Simulation summary

ThCoSn (space group P$\bar{6}$2m) | r2SCAN | calculated energy gap: 0.0 eV
BN (space group P-6m2), sheet, 2 layers | HSE06 | calculated energy gap: 5.7 eV; vs experiment: BN (P-6m2): optical gap = 6.1 eV (film, 1 layer, 10 K, deep-UV reflectance and photoluminescence)